Compound, Symmetry, Functional, E_f [eV per atom], expt.
Mg2CdZnSe4, "I-4, tetragonal", DFT (r2SCAN), -1.13, -
Zr3CN2, P-3m1, DFT (r2SCAN), -1.66, -
HfMn6Sn6, P6/mmm, DFT (r2SCAN), -0.10, -
BaRh3Ga2, "P6/mmm, hexagonal", DFT (r2SCAN), -0.67, -
Ba2LaPt, "P4/nmm, tetragonal", vdW-DF3-opt2, -0.57, -
Zr3GeO8, "I-42m, tetragonal", PBE0, -3.14, -
BeO, "F-43m, cubic", DFT (r2SCAN), -2.96, "BeO (bromellite, P63mc): formation enthalpy -598.7 kJ/mol (298 K)"
K2FeO4, Pnma, r2SCAN+U, -1.40, formation enthalpy -1027 kJ/mol
YAlTe3, "Ama2, orthorhombic", r2SCAN+rVV10, -1.07, -
LiBa2RuO6, "Fm-3m, cubic", DFT (r2SCAN), -2.09, -
Sc4GaTe, "Pnma, orthorhombic", DFT (r2SCAN), -0.73, -
Mn2Ga3, "P4/m, tetragonal", DFT (r2SCAN), -0.18, -
Ba3V2O8, R-3m, DFT (r2SCAN), -3.16, -
Pd5Ge, "C2/m, monoclinic", DFT (r2SCAN), -0.31, -
cubic perovskite SrCrO3, -, DFT (r2SCAN), -2.68, -
zincospiroffite (Zn2Te3O8), -, hybrid DFT (HSE06), -1.17, "formation enthalpy -1722 kJ/mol (powder, 298.15 K, acid-solution calorimetry in 5 N HCl)"
Al2GeO5, "Cmcm, orthorhombic", DFT (r2SCAN), -2.70, -
Ce3BiO4, "P4/mmm, tetragonal", DFT (r2SCAN), -3.23, -
LaHfRh, I4/mmm, DFT (r2SCAN), -0.56, -
TaRhSn, "F-43m, cubic", DFT (r2SCAN), -0.52, -
MnMoN2, "P63/mmc, hexagonal", DFT (r2SCAN), -0.65, -
Cd5Se4S, I-4, r2SCAN+rVV10, -0.74, -
ThHf2Fe9, "R-3m, rhombohedral", DFT (r2SCAN), -0.13, -
Nd2Cu2Hg, "Cmmm, orthorhombic", rev-vdW-DF2, -0.35, -
Ti3Co5, Cmmm, DFT (r2SCAN), -0.28, -
Rb2TeF7, "C2/c, monoclinic", DFT (r2SCAN), -2.50, -
YPtF7, P21/c, r2SCAN0, -2.96, -
Sc6TcBi2, "P-62m, hexagonal", DFT (r2SCAN), -0.56, -
La5IrIn2, "Pbam, orthorhombic", r2SCAN+rVV10, -0.60, -
HgGa2Se3, "Pmma, orthorhombic", DFT (r2SCAN), -0.43, -
Ni2Mn3O8, Pmn21, r2SCAN+U, -1.66, -
CaB2O4, "P21/c, monoclinic", r2SCAN+U, -2.99, "CaB2O4 (Pbcn): formation enthalpy -2030.9 kJ/mol (single crystal, 298 K)"